Compound, Symmetry, Case, Theory, Remark, Result, experiment
KInC2O6, R-3, -0.8% (0001) biaxial strain, HSE06, -, calculated E_g (direct) 6.079 eV; strain energy 0.645 meV atom⁻¹; avg. in-plane stress (+ = tension) -0.951 GPa, -
FePt2Sb, I4/mmm, -, HSE06, doubtful: it relaxed to a cell whose proportions differ from the given one's by over 8%, calculated VBM–CBM gap 0.00 eV, -
Cr2Mn, Cmcm, "+1.6% biaxial strain in (010), no Poisson relaxation", CHGNet 0.3.0 (machine-learned potential), -, strain energy 6.107 meV atom⁻¹; avg. in-plane stress (+ = tension) 4.958 GPa, -
B5P2AsBi2, C2, -, r2SCAN, -, directionally averaged hole effective mass (harmonic mean) 0.294 m0; highest Γ-point phonon frequency of the simulation cell 727.2 cm-1, -
Ga2BP3, Cmc21, +0.75% uniaxial strain along [010], PBEsol, -, strain energy 0.569 meV atom⁻¹; axial stress under uniaxial loading (tensile positive) 1.450 GPa, -
ordered Hg0.25Mg0.75Te0.75Se0.25, R3m, -, r2SCAN, -, static dielectric constant κ 10.6, -
Ruddlesden-Popper Ba2ZrO4, I4/mmm, -, HSE06, -, lowest zone-center optical phonon frequency (negative if imaginary) 79.08 cm-1, -
Cs2CaI2Cl2, I4/mmm, -, PBEsol, -, formation energy per atom -1.96 eV atom⁻¹, -
LaPtIn3, I4mm, -, r2SCAN+rVV10, -, formation energy per atom -0.74 eV atom⁻¹, -
h-BN, P63/mmc, +1.2% uniaxial strain along [1-100], GW (G₀W₀@HSE06), -, calculated E_g (direct) 6.831 eV, "BN (hexagonal (layered), P63/mmc): smallest direct gap = 6.42 eV (film, 300 K, photocurrent excitation spectroscopy)"
ordered In0.25Al0.75As, Cm, -, optB88-vdW, -, average volume per atom 25.0 A^3/atom, -
Ti3TaN, Pm-3m, -, r2SCAN, -, formation energy per atom -0.81 eV atom⁻¹, -
Rb2NaCaF6, Fm-3m, at 3 GPa, r2SCAN, -, lowest zone-center optical phonon frequency (negative if imaginary) -39.64 cm-1, -
B5N2P2Sb, R3m, -, PET-OMat-S (machine-learned potential), -, K_0 157 GPa, -
Cs2CaMgAs2, P-4m2, -, r2SCAN, -, calculated E_g (direct) 1.766 eV, -
Pt2CuIn, Pmmm, -, HSE06, doubtful: it includes the strain energy of another functional's geometry, formation energy per atom -0.49 eV atom⁻¹, -